According to HSE06 hybrid DFT, TlInH (P1) has a theoretical band gap of 0.0 eV.
At the HSE06 hybrid DFT level, CdPt(PO4)2 (C2/m) shows a theoretical band gap of 3.3 eV.
At the r2SCAN meta-GGA level, AgAs3S5 (C2/m) shows a theoretical band gap of 0.5 eV.
At the HSE06 hybrid DFT level, CuInZrSe2S (Cmcm) shows a theoretical band gap of 0.8 eV.
According to r2SCAN+U+rVV10, Mo(SO4)2 (P-1) has a theoretical band gap of 1.5 eV.
According to HSE06 hybrid DFT, Y3BiSb2 (Immm) has a theoretical band gap of 0.0 eV.
At the r2SCAN meta-GGA level, YFeNiGe2 (I-4m2) shows a theoretical band gap of 0.0 eV.
According to HSE06 hybrid DFT, C24H38N4NiO4P2S4 (P-1) has a theoretical band gap of 1.9 eV.
At the HSE06 hybrid DFT level, GaSeCl (Pmn21) shows a theoretical band gap of 3.8 eV.
At the HSE06 hybrid DFT level, Hf3SiC2 (P63/mmc) shows a theoretical band gap of 0.0 eV.
According to r2SCAN+rVV10, SiCH2Cl3 (P21/c) has a theoretical band gap of 6.1 eV.
According to HSE06 hybrid DFT, Cs2InTiBr6 (C2/m) has a theoretical band gap of 2.1 eV.
According to r2SCAN meta-GGA, MgPtZn (Imma) has a theoretical band gap of 0.0 eV.
At the r2SCAN meta-GGA level, theta-Cr7Al45 shows a theoretical band gap of 0.0 eV.
At the HSE06 hybrid DFT level, CuNi2Se4 (Cmmm) shows a theoretical band gap of 0.0 eV.
At the r2SCAN meta-GGA level, Sr2PbV2O8 (R3m) shows a theoretical band gap of 3.9 eV.
According to HSE06 hybrid DFT, BaCeMnN4 (P21/m) has a theoretical band gap of 0.7 eV.
At the HSE06 hybrid DFT level, Ba2La3Si3O12F (P63/m) shows a theoretical band gap of 6.7 eV.
At the HSE06 hybrid DFT level, MnPtI6 (P-31m) shows a theoretical band gap of 1.6 eV.
At the r2SCAN meta-GGA level, Sr6Mg7H26 (C2/m) shows a theoretical band gap of 3.5 eV.
According to HSE06 hybrid DFT, LiFeGeO4 (Imma) has a theoretical band gap of 2.9 eV.
According to HSE06 hybrid DFT, TaAu3Po4 (P-43m) has a theoretical band gap of 1.0 eV.
At the r2SCAN+rVV10 level, K3La3CeS8 (R-3m) shows a theoretical band gap of 1.6 eV.
According to HSE06 hybrid DFT, CaPd3O4 (Pm-3n) has a theoretical band gap of 0.3 eV. When CaPd3O4 (Pm-3n) is measured, the band gap is 0.12 eV (NaPt3O4-type, optical spectroscopy).
At the HSE06 hybrid DFT level, Na2Ni2MnO6 (C2/m) shows a theoretical band gap of 2.4 eV.
According to HSE06 hybrid DFT, C4H4O4Br2 (C2/c) has a theoretical band gap of 5.1 eV.
At the r2SCAN+U level, ZrTiF6 (R-3m) shows a theoretical band gap of 1.3 eV.
At the HSE06 hybrid DFT level, Sr2P4O12·6H2O (P-1) shows a theoretical band gap of 7.4 eV.
According to HSE06 hybrid DFT, Th3NpN6 (R-3) has a theoretical band gap of 2.6 eV.
According to HSE06 hybrid DFT, C18H54B2P2Si4 (P-1) has a theoretical band gap of 6.7 eV.
According to HSE06 hybrid DFT, Sr2CeSnO6 (P21/c) has a theoretical band gap of 4.3 eV.
According to HSE06 hybrid DFT, Ba2GaAsN (P21/m) has a theoretical band gap of 0.0 eV.